First-principles data

## BeCu2SiTe4 (I-42m)
r²SCAN+rVV10 results
average volume per atom: 24.8 Å3/atom

## VCoO3 (P-1)
r²SCAN+U results
average volume per atom: 10.1 Å3/atom

## Ga2MgSiN4 (I-42m)
r²SCAN results
average volume per atom: 10.9 Å3/atom

## Ta3Bi7O18 (C2/m)
r²SCAN results
average volume per atom: 14.6 Å3/atom
expt.: volume = 14.47 Å³/atom (293 K, diffraction)

## Bi6GeTe10 (R-3m)
r²SCAN+rVV10 results
average volume per atom: 34.0 Å3/atom

## VCrZnO4 (Imma)
r²SCAN+U results
average volume per atom: 10.5 Å3/atom

## AgPtAsS2 (Cmc21)
r²SCAN results
average volume per atom: 19.4 Å3/atom

## Mg7Ba6H26 (Immm)
r²SCAN results
average volume per atom: 13.1 Å3/atom

## AgSiP (R3m)
r²SCAN results
average volume per atom: 20.7 Å3/atom

## TaAs (I41md)
r²SCAN results
average volume per atom: 17.3 Å3/atom

## Os2YSi2 (I4/mmm)
r²SCAN results
average volume per atom: 16.7 Å3/atom

## CdBaSbF (P4/nmm)
r²SCAN+rVV10 results
average volume per atom: 25.5 Å3/atom
expt.: volume = 25.53 Å³/atom (200 K, diffraction)